First-principles data

With DFT (PBEsol), we obtain for β-Mg2O7P2 in C2/m, #12 a volume of 10.7 Å³/atom. Experiment gives it a volume of 10.69 Å³/atom (diffraction). With DFT (PBE), we obtain for orthorhombic AsIn3Sb2 in Imm2, #44 a lattice constant a of 4.576 Å, a lattice constant b of 13.72 Å, a lattice constant c of 6.451 Å, a density of 5.437 g/cm³ and a mean distance to the nearest neighbour of 2.740 Å. Calculations on NaCl-type CdSe with PBE+D3 yield a Poisson's ratio (Hill average) of 0.292, a longitudinal speed of sound in a polycrystal of 4.069 km/s, a transverse speed of sound in a polycrystal of 2.205 km/s and an elastic Debye temperature of 257.5 K. When CdSe (P63mc) is measured, the Poisson's ratio is 0.37, the longitudinal speed of sound is 3.86 km/s (300 K), the transverse speed of sound is 1.622 km/s (polycrystal, 295 K, ultrasonic pulse-echo) and the Debye temperature is 182 K. With DFT (PBE), we obtain for tetragonal ordered Mg0.5Cd0.25Zn0.25O in P4/mmm, #123 (uniaxially strained by -2% along [110]) a lattice constant a of 4.418 Å, a lattice constant c of 4.491 Å, a density of 5.503 g/cm³, a mean distance to the nearest neighbour of 2.209 Å, a shortest distance from Zn to its first shell of neighbours of 2.209 Å and a longest distance from Zn to its first shell of neighbours of 2.245 Å.